trigonal Cs3Nb2Cl15 (P321) was studied in r²SCAN+rVV10, where its net magnetic moment equals 0.00 μB/atom. Within r²SCAN+rVV10, orthorhombic CsAg2PS4 (Ama2) is found to have a volume of 24.5 Å³/atom. monoclinic SrPb(TeO3)2 (Pm) was studied in G₀W₀@r²SCAN (with r²SCAN's spin-orbit coupling added), where its calculated least direct gap by G0W0 with spin-orbit coupling equals 3.44 eV and its calculated excess of the least direct gap over the band gap by G0W0 with spin-orbit coupling equals 0.13 eV. fluorite-type NbH2 (Fm-3m) was studied in DFT-r2SCAN, where its rise of pressure for each kelvin at fixed volume and 300 K by r2SCAN equals 2.92 MPa/K. Within a model fitted to full electron-phonon transport (PBEsol, on bands fitted to HSE06's), tetragonal RbTlS2 (I4/mcm) (carriers: electrons) is found to have a best power factor with electrons, as a mean over directions, by a model fitted to full matrix elements of 3.0 μW/(cm K²). tetragonal La2ThO4Te (P4/nmm) (temperature: 300) was studied in Boltzmann equation in r²SCAN, where its mean lattice thermal conductivity at 300 K by the Boltzmann equation in r2SCAN equals 6.09 W/(m K) and its share of the lattice thermal conductivity that is tunnelling between modes at 300 K by the Boltzmann equation in r2SCAN equals 4 %. tetragonal CsCuF4 (I4/mcm) was studied in DFT-HSE06, where its calculated least direct gap equals 4.11 eV. Be3B2C4N4 (C2) was studied in DFT-r2SCAN, where its electronic permittivity equals 4.98. Within r²SCAN+rVV10, tetragonal Cs2NaLaBr6 (I4/m) is found to have a density of 4.04 g/cm³, an energy above competing phases of 17 meV/atom and a cohesive energy of 3.69 eV/atom. In experiments on Cs2NaLaBr6 (elpasolite), the density is 3.93 g/cm³ (single crystal, Ce-doped). Within PET-OMAD, Reuss's bound at 300 K (on a structure that the potential relaxed and DFT didn't), cubic TcRuAl2 (Fm-3m) is found to have a Reuss bulk modulus at 300 K by a learned potential of 195 GPa. tetragonal Ba2Y5Mg6 (P4/mmm) was studied in DFT-r2SCAN (remark: the magnetic order is undecided), where its net magnetic moment equals 0.05 μB/atom. monoclinic Li2TlBi3F16 (P2) was studied in DFT-r2SCAN, where its density equals 6.40 g/cm³, its energy above competing phases equals 42 meV/atom and its cohesive energy equals 3.62 eV/atom. Within r²SCAN, for the best-conducting or the mean polarisation, Ti4CCl4 (P-3m1) is found to have an energy of the lowest plasmon for the best-conducting or the mean polarisation of 8.28 eV. Within r²SCAN+rVV10, monoclinic InRhSe2Cl2 (P21/m) is found to have a net magnetic moment of 0.00 μB/atom. CaMg3Ge4P8 (P-4) was studied in DFT-r2SCAN, where its net magnetic moment equals 0.00 μB/atom. monoclinic Th2SeS2 (C2/m) was studied in r²SCAN, from the optical spectrum, where its plasma energy of the free electrons equals 2.68 eV. Within r²SCAN+rVV10, TlLaSe2 (R-3m) is found to have a volume of 31.7 Å³/atom. Within DFT-r2SCAN, orthorhombic LaNi2Rh2Ge (Cmmm) is found to have a formation energy of -0.59 eV/atom. tetragonal LaBiSe (I4/mmm) was studied in r²SCAN+rVV10, where its net magnetic moment equals 0.00 μB/atom. Within DFT-r2SCAN, hexagonal AcAgO2 (P63/mmc) is found to have a volume of 21.2 Å³/atom. Within DFT-r2SCAN, orthorhombic HfTiO4 (Pnc2) is found to have a static dielectric constant of 31.8. In experiments on HfTiO4 (alloy, Pbcn), the static permittivity is 33 (293 K, dielectric measurement at 1 kHz). cubic LuRhH3 (Pm-3m) was studied in DFT-r2SCAN, where its formation energy equals -0.56 eV/atom. Within DFT-HSE06, rhombohedral RbPbCl3 (R3c) is found to have a calculated band gap of 3.67 eV. Within DFT-r2SCAN, NaMnP (P4/nmm) is found to have a largest atomic moment of 3.76 μB, a magnetisation of 0.00 T and a lead of parallel spins over the best other order of -543 meV per magnetic atom. Experimentally, NaMnP (P4/nmm) has an ordered moment of 3.63 μB (powder, for Mn, 15 K, neutron diffraction). trigonal Rb4V2O7 (P-3m1) was studied in DFT-r2SCAN, where its density-of-states mass of the electrons equals 8.82 mₑ, its electron mass in the lightest direction equals 5.33 mₑ, its electron mass in the heaviest direction equals 6.51 mₑ, its electrons' distance to the next band at their edge equals 0.24 eV, its density-of-states mass of the holes equals 5.46 mₑ and its hole mass in the lightest direction equals 2.50 mₑ. rhombohedral Hf4ZnC3 (R-3m) was studied in DFT-PBE, where its density equals 11.68 g/cm³, its cohesive energy equals 7.05 eV/atom and its states at Fermi level equals 0.32 per eV per atom. monoclinic NaSr2SbS4 (Cm) was studied in DFT-HSE06, where its calculated least direct gap equals 1.98 eV. Within r²SCAN+D4, monoclinic HgAuPS4 (C2) is found to have a density of 5.37 g/cm³. beta′-AgZn (Pm-3m) was studied in DFT-r2SCAN, where its logarithmic mean energy of the phonons that couple in r2SCAN equals 9.1 meV, its London penetration depth without defects in r2SCAN equals 24 nm, its coherence length without defects in r2SCAN equals 10873 nm and its product of λ and the phonons' mean square energy in r2SCAN equals 58 meV². Within DFT-r2SCAN, Lu2Mg2Ru (I4/mmm) is found to have a volume of 22.5 Å³/atom. Within r²SCAN+rVV10, orthorhombic NaSnTeI (Pmm2) is found to have a net magnetic moment of 0.00 μB/atom. monoclinic KNbB2O6 (Cc) was studied in r²SCAN+rVV10 (remark: without LO-TO splitting), where its highest zone-center phonon frequency equals 1425 cm-1.